Formula & Symmetry & Case & Theory & Remark & Result & experiment \\
\hline
cubic double perovskite strontium aluminum niobate & - & Ge substituting for Al, 1 in 4 & DFT (r2SCAN) & - & computed largest energy gap near the Fermi level 3.498 eV; computed energy gap between occupied and unoccupied states 0.000 eV & - \\
monoclinic zinc molybdate (ZnMoO$_{4}$) & #13 & Se substituting for Mo, 1 in 4 & N12-SX & - & computed largest energy gap near the Fermi level 3.425 eV; computed energy gap between occupied and unoccupied states 3.425 eV & ZnMoO4 (P2/c): optical gap 3.17 eV (at an unstated temperature, by optical absorption, on a powder of microcrystals) \\
trigonal Mo$_{2}$S$_{5}$TeW & #156 & Se substituting for Te, 1 in 7 & PBE0 & - & computed largest energy gap near the Fermi level 0.997 eV; computed energy gap between occupied and unoccupied states 0.997 eV & - \\
tetragonal KLaNaO$_{5}$Ta & #129 & Mo substituting for Ta, 1 in 4 & DFT (r2SCAN) & - & computed largest energy gap near the Fermi level 2.603 eV; computed energy gap between occupied and unoccupied states 1.264 eV & - \\
orthorhombic PbRb$_{2}$Te$_{2}$ & #72 & - & DFT (LDA) & - & computed largest energy gap near the Fermi level 1.329 eV; computed energy gap between occupied and unoccupied states 1.329 eV & - \\
Cs4AuBr3 & Cmmm & neutral Au-on-Br antisite (site 2 of 2), 32-atom cell & r2SCAN+D3(BJ)-ATM & - & computed largest energy gap near the Fermi level 3.615 eV; computed energy gap between occupied and unoccupied states 3.615 eV & - \\
tetragonal MgS$_{2}$Zn & #115 & Ga substituting for Mg, 1 in 8 & HISS & - & computed largest energy gap near the Fermi level 3.070 eV; computed energy gap between occupied and unoccupied states 0.631 eV; net magnetic moment of the simulation cell (spin only) 1 Bohr magnetons; largest local spin magnetic moment μ$_{spin}$ 0.287 Bohr magnetons & - \\
monoclinic O$_{8}$Si$_{3}$Sn & #5 & neutral O vacancy defect (site 1 of 4), 24-atom cell & DFT (r2SCAN) & - & computed largest energy gap near the Fermi level 3.862 eV; computed energy gap between occupied and unoccupied states 3.862 eV & - \\
KLi6TaO6 & R-3m & - & hybrid DFT (HSE06) & - & computed largest energy gap near the Fermi level 6.187 eV; computed energy gap between occupied and unoccupied states 6.187 eV & - \\
monoclinic GaIn$_{3}$S$_{2}$Se$_{2}$ & #8 & P substituting for Se (next to 1 Ga and 2 In), 1 in 6 & HSE06+D3(BJ) & - & computed largest energy gap near the Fermi level 1.141 eV; computed energy gap between occupied and unoccupied states 0.000 eV & - \\
rhombohedral NbRb$_{3}$SeTe$_{3}$ & #160 & neutral Se-on-Te antisite defect, 32-atom cell & hybrid DFT (HSE06) & - & computed largest energy gap near the Fermi level 1.976 eV; computed energy gap between occupied and unoccupied states 1.976 eV & - \\
chalcopyrite zinc germanium phosphide & #122 & Cu substituting for Ge, 1 in 8 & r2SCAN+rVV10 & - & computed largest energy gap near the Fermi level 1.095 eV; computed energy gap between occupied and unoccupied states 0.000 eV & undoped ZnGeP2 (chalcopyrite, I-42d): band gap 2.2 eV (298 K) \\
monoclinic GeN$_{4}$Si$_{2}$ & #11 & - & DFT (r2SCAN) & - & computed largest energy gap near the Fermi level 4.264 eV; computed energy gap between occupied and unoccupied states 4.264 eV & - \\
rhombohedral BiI$_{6}$K$_{2}$Rb & #146 & - & hybrid DFT (HSE06) & - & computed largest energy gap near the Fermi level 3.853 eV; computed energy gap between occupied and unoccupied states 3.853 eV & - \\
tetragonal Br$_{5}$ClRb$_{2}$Zr & #107 & Se substituting for Cl, 1 in 4 & hybrid DFT (HSE06) & doubtful: the cell's symmetry or starting geometry may have kept it from a lower structure & computed largest energy gap near the Fermi level 2.499 eV; computed energy gap between occupied and unoccupied states 0.000 eV & - \\
orthorhombic Al$_{3}$Ga$_{2}$P$_{8}$Sc$_{3}$ & #35 & neutral Ga-on-P antisite defect (next to 2 Al, 1 Ga and 1 Sc), 32-atom cell & PBE0 & - & computed largest energy gap near the Fermi level 1.357 eV; computed energy gap between occupied and unoccupied states 1.357 eV & - \\
epsilon-gallium selenide & - & Cd substituting for Se (site 2 of 2), 1 in 16 & DFT (PBEsol) & - & computed largest energy gap near the Fermi level 0.218 eV; computed energy gap between occupied and unoccupied states 0.000 eV & undoped GaSe (P-6m2): band gap 2.0 eV (300 K) \\
alpha-strontium metasilicate & #15 & - & r2SCAN0 & - & computed largest energy gap near the Fermi level 7.545 eV; computed energy gap between occupied and unoccupied states 7.545 eV & - \\
HgZn4S4Se & R3m & - & r2SCAN+D4 & - & computed largest energy gap near the Fermi level 1.297 eV; computed energy gap between occupied and unoccupied states 1.297 eV & - \\
β-magnesium molybdate & #12 & In substituting for Mg (site 1 of 2), 1 in 4 & r2SCANh & - & computed largest energy gap near the Fermi level 3.808 eV; computed energy gap between occupied and unoccupied states 0.232 eV; net magnetic moment of the simulation cell (spin only) 1 Bohr magnetons; largest local spin magnetic moment μ$_{spin}$ 0.327 Bohr magnetons & undoped MgMoO4 (C2/m): band gap 4.97 eV (single crystal, optical absorption edge) \\
monoclinic hafnium tetraiodide (HfI$_{4}$) & #13 & Zr substituting for Hf, 25% Zr & r2SCAN+D3(BJ) & - & computed largest energy gap near the Fermi level 2.208 eV; computed energy gap between occupied and unoccupied states 2.208 eV & - \\
triclinic Ge$_{7}$N$_{16}$Si$_{5}$ & #1 & neutral N vacancy defect (site 10 of 16), 28-atom cell & DFT (r2SCAN) & - & computed largest energy gap near the Fermi level 1.144 eV; computed energy gap between occupied and unoccupied states 0.206 eV & - \\
hexagonal Ca$_{2}$IN & #194 & neutral N vacancy defect, 32-atom cell & hybrid DFT (HSE06) & doubtful: the run may have ended in a false, metastable or unconverged electronic or spin state & computed largest energy gap near the Fermi level 1.783 eV; computed energy gap between occupied and unoccupied states 0.000 eV; net magnetic moment of the simulation cell (spin only) 0.500 Bohr magnetons; largest local spin magnetic moment μ$_{spin}$ 0.019 Bohr magnetons & - \\
monoclinic Cl$_{6}$Ge$_{2}$Mn & #12 & neutral Cl vacancy defect (1-fold site), 27-atom cell & DD-RSH-CAM & - & computed largest energy gap near the Fermi level 4.099 eV; net magnetic moment of the simulation cell (spin only) 14 Bohr magnetons; largest local spin magnetic moment μ$_{spin}$ 4.669 Bohr magnetons & - \\